antifluorite Mg2Si was studied in DFT (LDA), where its polycrystalline P-wave velocity equals 7.851 km/s, its isotropic aggregate VS equals 4.916 km/s and its elastic-constant Debye temperature TD equals 585.9 K. As measured, Mg2Si (Fm-3m) has a Debye temperature of 450 K (300 K). GaAl3Sb3As (Amm2) was studied in PET-OMat-S (machine-learned potential), where its polycrystalline P-wave velocity equals 4.587 km/s, its isotropic aggregate VS equals 2.628 km/s and its elastic-constant Debye temperature TD equals 284.2 K. Within PET-OMat-S+D3(BJ) (machine-learned potential), InGa3Sb4 (P-43m) is found to have a polycrystalline P-wave velocity of 3.795 km/s, an isotropic aggregate VS of 2.115 km/s and an elastic-constant Debye temperature TD of 224.9 K. Mg2Cd2SeS3 (Cm) was studied in DFT-PBEsol, where its polycrystalline P-wave velocity equals 4.544 km/s, its isotropic aggregate VS equals 2.081 km/s and its elastic-constant Debye temperature TD equals 240.5 K. AlN (Fm-3m) was studied in PET-OMAD-S (machine-learned potential), where its polycrystalline P-wave velocity equals 11.55 km/s, its isotropic aggregate VS equals 7.354 km/s and its elastic-constant Debye temperature TD equals 1190 K. In the lab, AlN (P63mc) shows a longitudinal speed of sound of 10400 m/s (single crystal, thickness extensional mode) and a transverse speed of sound of 6280 m/s (ceramic). In the lab, AlN (wurtzite, P63mc) shows a Debye temperature of 950 K (0 K, calorimetric). rock-salt PbSe (Fm-3m) was studied in DFT-PBEsol, where its polycrystalline P-wave velocity equals 3.336 km/s, its isotropic aggregate VS equals 1.877 km/s and its elastic-constant Debye temperature TD equals 203.8 K. In the lab, it shows a longitudinal speed of sound of 3200 m/s (300 K, ultrasonic pulse-echo), a transverse speed of sound of 1760 m/s, or 1.76 km/s (NaCl type) and a Debye temperature of 138 K (cubic, single crystal). AlIn3N4 (P-43m) was studied in PET-OMat-S (machine-learned potential), where its polycrystalline P-wave velocity equals 6.110 km/s, its isotropic aggregate VS equals 3.383 km/s and its elastic-constant Debye temperature TD equals 459.8 K. SnSi3C4 (P-43m) was studied in PET-OMat-S+D3(BJ) (machine-learned potential), where its polycrystalline P-wave velocity equals 9.290 km/s, its isotropic aggregate VS equals 5.788 km/s and its elastic-constant Debye temperature TD equals 840.5 K. Within GFN1-xTB (tight binding), zinc-blende GaP is found to have a polycrystalline P-wave velocity of 5.650 km/s, an isotropic aggregate VS of 3.156 km/s and an elastic-constant Debye temperature TD of 370.3 K. Experimentally, GaP (F-43m) has a longitudinal speed of sound of 6.32 km/s (298 K), a transverse speed of sound of 3.75 km/s and a Debye temperature of 460 K (zincblende, 300 K). Within DFT-PBE, rock-salt NaCl is found to have a polycrystalline P-wave velocity of 4.502 km/s, an isotropic aggregate VS of 2.595 km/s and an elastic-constant Debye temperature TD of 301.5 K. Experimentally, it has a longitudinal speed of sound of 4.51 km/s (halite), a transverse speed of sound of 2.59 km/s (halite) and a Debye temperature of 308 K (calorimetric). half-Heusler YNiSb was studied in r2SCAN+rVV10, where its polycrystalline P-wave velocity equals 5.103 km/s, its isotropic aggregate VS equals 2.980 km/s and its elastic-constant Debye temperature TD equals 357.3 K. Within GFN1-xTB (tight binding), zinc-blende InP (F-43m) is found to have a polycrystalline P-wave velocity of 4.734 km/s, an isotropic aggregate VS of 2.359 km/s and an elastic-constant Debye temperature TD of 263.7 K. Experiment gives it a longitudinal speed of sound of 4.99 km/s, a transverse speed of sound of 3.103 km/s (zincblende, 300 K, one of two shear modes) and a Debye temperature of 321 K. Li3AgPd2H4 (Amm2) was studied in DFT-PBE (remark: doubtful: it relaxed to a cell whose proportions differ from the given one's by over 8%), where its polycrystalline P-wave velocity equals 4.019 km/s, its isotropic aggregate VS equals 2.146 km/s and its elastic-constant Debye temperature TD equals 326.2 K. Within PET-OMat-S (machine-learned potential), In3Al2GaP3As3 (P31m) is found to have a polycrystalline P-wave velocity of 4.876 km/s, an isotropic aggregate VS of 2.725 km/s and an elastic-constant Debye temperature TD of 308.9 K. InGa2Al2Sb5 (Cm) was studied in PET-OMat-S (machine-learned potential), where its polycrystalline P-wave velocity equals 3.970 km/s, its isotropic aggregate VS equals 2.265 km/s and its elastic-constant Debye temperature TD equals 237.8 K. Within MACE-MPA-0 (machine-learned potential), B3P2N (Cmc21) is found to have a polycrystalline P-wave velocity of 9.657 km/s, an isotropic aggregate VS of 5.497 km/s and an elastic-constant Debye temperature TD of 837.3 K. Al5P3As2 (Imm2) was studied in DFT-PBEsol, where its polycrystalline P-wave velocity equals 6.862 km/s, its isotropic aggregate VS equals 3.845 km/s and its elastic-constant Debye temperature TD equals 458.5 K. Sn3Si5 (P-43m) was studied in GFN1-xTB (tight binding), where its polycrystalline P-wave velocity equals 5.142 km/s, its isotropic aggregate VS equals 2.511 km/s and its elastic-constant Debye temperature TD equals 285.0 K. Within DFT-PBEsol, K4Se5S (Cm) is found to have a polycrystalline P-wave velocity of 3.086 km/s, an isotropic aggregate VS of 1.774 km/s and an elastic-constant Debye temperature TD of 190.8 K. Within PET-OMat-S (machine-learned potential), GaSb-I is found to have a polycrystalline P-wave velocity of 4.032 km/s, an isotropic aggregate VS of 2.393 km/s and an elastic-constant Debye temperature TD of 253.8 K. When GaSb (F-43m) is measured, the longitudinal speed of sound is 4.26 km/s (298 K), the transverse speed of sound is 2.52 km/s and the Debye temperature is 270 K (ZnS type). Within DFT (LDA), zinc-blende CdSe (F-43m) is found to have a polycrystalline P-wave velocity of 3.717 km/s, an isotropic aggregate VS of 1.685 km/s and an elastic-constant Debye temperature TD of 187.8 K. Experimentally, CdSe (P63mc) has a longitudinal speed of sound of 3.63 km/s, a transverse speed of sound of 1.622 km/s (polycrystal, 295 K, ultrasonic pulse-echo) and a Debye temperature of 180 K. InN (F-43m) was studied in optB88-vdW, where its polycrystalline P-wave velocity equals 5.137 km/s, its isotropic aggregate VS equals 2.664 km/s and its elastic-constant Debye temperature TD equals 349.0 K. Experimentally, InN (wurtzite, P63mc) has a Debye temperature of 660 K (calorimetric, calorimetry). Li9Bi2Sb (Immm) was studied in DFT-PBEsol, where its polycrystalline P-wave velocity equals 3.705 km/s, its isotropic aggregate VS equals 2.293 km/s and its elastic-constant Debye temperature TD equals 287.7 K. Within PET-MAD-S 1.6 (machine-learned potential), cubic perovskite CsSrF3 is found to have a polycrystalline P-wave velocity of 4.138 km/s, an isotropic aggregate VS of 2.267 km/s and an elastic-constant Debye temperature TD of 270.1 K.